Formula	Symmetry	System	expt.	Functional	Remark	Result
trigonal Ga₂NP	P3m1, #156	-	-	GGA-PBE	-	volume per atom 16.1 Å^3/atom
MoGeO4	Cmmm	-	-	GGA-PBEsol	-	near-Fermi-level density of states (DOS, window half-width ≈ 0.4 eV) 0.363 states/eV per atom; largest atomic spin magnetic moment 0.786 μ_B
orthorhombic ordered Si₀.₅Ge₀.₅	Pmma, #51	at a pressure of 6 GPa	Si0.5Ge0.5 (alloy, amorphous): optical gap = 1.45 eV (film, hydrogenated a-Si,Ge:H, about 50 at.% Ge, glow discharge, Tauc plot)	GW (G0W0 from PBEsol)	-	calculated Eg 0.71 eV
cubic TaWMo₂	Fm3̄m, #225	-	-	DFT-LDA	-	near-Fermi-level density of states (DOS, window half-width ≈ 0.2 eV) 0.450 states/eV per atom; ⟨vF⟩ 7.078 10⁵ m/s
orthorhombic Pd₃Zn₃Al₂	Pmm2, #25	at a pressure of 9 GPa	-	PET-OMat-S (machine-learned potential)	-	volume per atom 13.9 Å^3/atom
monoclinic ordered Ge₀.₅SiSn₀.₅C	Cm, #8	(100) in-plane biaxial strain of -1.5%	-	GGA-PBE	-	volume per atom 15.2 Å^3/atom
Ti	P6/mmm	at 6 GPa	-	GGA-PBEsol	-	near-Fermi-level density of states (DOS, window half-width ≈ 0.2 eV) 0.954 states/eV per atom
orthorhombic Hg₂TeO₃	Pma2, #28	at a pressure of 1.5 GPa	Hg2TeO3 (Pma2): a = 10.576, b = 5.958, c = 3.749 Å (diffraction, on the paper's own axes); Hg2TeO3 (magnolite, Pma2) at ambient pressure: density = 8.108 g/cm³ (calculated from X-ray cell)	r2SCAN+D3(BJ)	-	a 11.15 Å; b-axis length 5.784 Å; c 3.407 Å; density ρ 8.719 g cm⁻³; nearest-neighbor distance averaged over all atoms 2.005 Å; shortest O–neighbor distance in the first coordination shell 1.875 Å
rhombohedral Hf₂TiNb₂N₅	R3m, #160	-	-	PET-OMat-S (machine-learned potential)	-	volume per atom 11.0 Å^3/atom
orthorhombic ScBN₂	Pmmn, #59	at the lattice parameters of AlBN₂	-	DFT-LDA	doubtful: the gap is so narrow that the bands may be inverted	electron effective mass 0.64 m0
orthorhombic TiTaSiGe	Pmmm, #47	-	-	MACE-MPA-0 (machine-learned potential)	-	volume per atom 16.0 Å^3/atom
rhombohedral Ti₂CN	R3̄m, #166	-	-	GGA-PBEsol	-	volume per atom 9.6 Å^3/atom
rhombohedral TaNbHf₃Mn	R3m, #160	-	-	r²SCAN	-	near-Fermi-level density of states (DOS, window half-width ≈ 0.2 eV) 0.663 states/eV per atom
tetragonal LaScAl₂O₆	I4̄2m, #121	-	-	WC	-	electron effective mass 1.30 m0
orthorhombic ordered InP₀.₄As₀.₆	Imm2, #44	(010) in-plane biaxial strain of -1%	-	GFN1-xTB (tight binding)	-	volume per atom 27.1 Å^3/atom
tetragonal La₂SbF₂Cl	P4mm, #99	-	-	PET-MAD-S 1.6 (machine-learned potential)	doubtful: the cell is unstable against strain in DFT	bulk modulus K 72 GPa
MnS2	Fd-3m	+1.5% uniaxial strain along [111], other dimensions held	-	GGA-PBEsol	-	nearest-neighbor distance averaged over all atoms 2.307 Å; shortest Mn–neighbor distance in the first coordination shell 2.304 Å; maximum distance from Mn to its first-shell neighbors 2.312 Å
cubic ordered Sn₀.₅Ge₀.₅	Fm3̄m, #225	-	-	PET-MAD-S 1.6 (machine-learned potential)	without LO-TO splitting	maximum zone-center phonon frequency (no LO-TO splitting) 102 cm^-1
YNi4B	P6/mmm	+1.2% biaxial strain in the (10-10) plane	-	r²SCAN	-	c 6.965 Å; density ρ 7.497 g cm⁻³; nearest-neighbor distance averaged over all atoms 2.240 Å; shortest B–neighbor distance in the first coordination shell 2.026 Å; maximum distance from B to its first-shell neighbors 2.040 Å; lattice strain perpendicular to the (101̄0) planes -0.911 %
trigonal VW₂MoS₈	P3m1, #156	at a pressure of 0.5 GPa	-	PBE+D3(BJ)	-	volume per atom 17.0 Å^3/atom
orthorhombic PbTiCSn	Pmm2, #25	at a pressure of 3 GPa	-	PBE+D3(BJ)	doubtful	⟨vF⟩ 4.106 10⁵ m/s
Hf3In2Ga3	P-6m2	-	-	PET-OMat-S (machine-learned potential)	-	volume per atom 20.8 Å^3/atom
monoclinic ordered In₀.₇₅Ga₀.₂₅N	Cm, #8	(001) in-plane biaxial strain of -2.4%	-	GGA-PBE	-	a 12.51 Å; b-axis length 3.401 Å; c 6.110 Å; density ρ 6.721 g cm⁻³; nearest-neighbor distance averaged over all atoms 2.056 Å; shortest In–neighbor distance in the first coordination shell 2.119 Å
HfSeTe	-	sheet	-	HSE	-	calculated Eg 0.66 eV